Computed values

chalcopyrite AlCuSe2, (001) biaxial strain, ε = +1.5%
functional: DFT (PBE)
volume per atom: 22.6 Å3/atom
lab value: unstrained AlCuSe2 (I-42d): volume = 21.54 Å³/atom (diffraction)

MoLa2N2O2 (#187), under 3 GPa pressure
functional: WC
density of electronic states g(E) within roughly 0.2 eV on either side of the Fermi level: 0.289 states/eV per atom
maximum site-projected spin moment: 0.757 Bohr magnetons

InBi3N4 (#139)
functional: PET-OMAD-S (machine-learned potential)
formation energy: 0.59 eV atom⁻¹

CrReO3F2 (#11)
functional: PBE+U
formation energy: -2.29 eV atom⁻¹